DFT results

Formula	Symmetry	Case	Method	Remark	Result	observed
Ca6Tl2O	Fm-3m, #225	-	SevenNet-l3i5 (machine-learned potential)	-	shear modulus (Hill average) 14.08 GPa; Young's modulus (Hill average) 35.42 GPa; elastic constant C11 36.80 GPa; elastic constant C12 18.17 GPa; elastic constant C44 18.58 GPa; Poisson's ratio (Hill average) 0.258	-
Cu7Al	Fm-3m, #225	-	r2SCAN	-	volume 12 Å³ per atom	-
LaAu2Li2	I4/mmm, #139	+1.6% equibiaxial strain in (001)	AM05	-	volume 21 Å³ per atom	-
carbon dioxide	Pbcn, #60	pressure: 3 GPa	r2SCAN+D3(BJ)	-	volume 12 Å³ per atom	CO2 (Pa-3) at ambient pressure: volume = 14.82 Å³/atom (150 K, diffraction)
CsK3S2	P-4m2	-	DD-r2SCANH	-	theoretical smallest direct gap 4.341 eV	-
Al2Se3S2	Cm, #8	uniaxial ε_[010] = +2%, ε⊥ = 0	HSE06	-	theoretical band gap 2.8 eV	-
KTlBiH	P3m1, #156	-	PET-OMat-S (machine-learned potential)	-	bulk modulus 12 GPa	-
FeRh2S4	P-1, #2	+1% strain applied along the [001] axis	r2SCAN	-	volume 17 Å³ per atom	-
CrPtGa	P3m1, #156	-	MACE-MPA-0 (machine-learned potential)	doubtful: the cell is unstable against strain in DFT	elastic constant C11 207.6 GPa; elastic constant C12 130.6 GPa; elastic constant C13 95.41 GPa; elastic constant C33 272.8 GPa; elastic constant C44 19.25 GPa	-
Sr2TaNbN2O4	P4cc	-	DD-RSH-CAM	-	theoretical band gap 3.4 eV	-
Pt3AgIn2	P4/mmm, #123	-	r2SCAN	-	volume 17 Å³ per atom	-
Mg4Ag3	I4/mmm, #139	-	PET-OMAD-S (machine-learned potential)	-	shear modulus (Hill average) 24.09 GPa; Young's modulus (Hill average) 63.63 GPa; elastic constant C11 74.13 GPa; elastic constant C12 54.43 GPa; elastic constant C13 54.26 GPa; elastic constant C33 62.25 GPa	-
V2Se3Te	R3m, #160	-	r2SCAN+rVV10	-	bulk modulus 42 GPa	-
Al5PBi2Sb2	I-4m2, #119	-	PBEsol	-	energy of formation -0.1 eV per atom	-
hcp copper	-	+4.5% equibiaxial strain in (0001)	ADP (force field)	without LO-TO splitting	top optical phonon 268 cm⁻¹	-
PICl6	P-421m	at 4 GPa	HSE06+D3	-	theoretical band gap 3.7 eV	-